HSE06 predicts that Cu2O10PtRa3Y2 in C2/m, no. 12 has a calculated min. direct gap of 3.41 eV and a calculated SOC-corrected band gap of 3.30 eV.
HSE06 predicts that BaMg2O7Sn2 in I4/mmm, no. 139 has a calculated min. direct gap of 3.95 eV, a calculated SOC-corrected band gap of 3.20 eV and a calculated smallest same-k valence-to-conduction gap with SOC of 3.92 eV.
HSE06 gives KS5Ta in P2_1/c, no. 14 a calculated min. direct gap of 2.50 eV, a calculated SOC-corrected band gap of 2.42 eV and a calculated smallest same-k valence-to-conduction gap with SOC of 2.49 eV.
r2SCAN+rVV10 predicts that CaNd2Po4 in P2/m, no. 10 (remark: 4f levels left out) has a calculated min. direct gap of 0.56 eV.
HSE06 gives RbCmSe2 in R-3m, no. 166 a calculated min. direct gap of 2.81 eV and a calculated SOC-corrected band gap of 2.57 eV.
HSE06 gives NbP2Se6 in P1, no. 1 a calculated min. direct gap of 1.17 eV.
HSE06 gives C10H24AlNO in P-1, no. 2 a calculated min. direct gap of 5.54 eV and a calculated SOC-corrected band gap of 5.49 eV.
HSE06 predicts that Cs3TlZn2Br8 in P-3m1 has a calculated min. direct gap of 4.58 eV, a calculated SOC-corrected band gap of 3.86 eV and a calculated smallest same-k valence-to-conduction gap with SOC of 4.33 eV.
HSE06 gives B2MnO6Ti in R-3, no. 148 a calculated min. direct gap of 3.38 eV.
HSE06 predicts that Bi5CuS8 in F-43m, no. 216 has a calculated min. direct gap of 1.91 eV, a calculated SOC-corrected band gap of 1.26 eV and a calculated smallest same-k valence-to-conduction gap with SOC of 1.43 eV.
In experiments on K2Zn3S4 (P2/c), the band gap is 3.7 eV (powder, diffuse reflectance). HSE06 predicts that K2Zn3S4 in Ibam has a calculated min. direct gap of 3.81 eV and a calculated SOC-corrected band gap of 3.76 eV.
HSE06 gives Ag2F7Zn2 in P-1, no. 2 a calculated min. direct gap of 0.90 eV.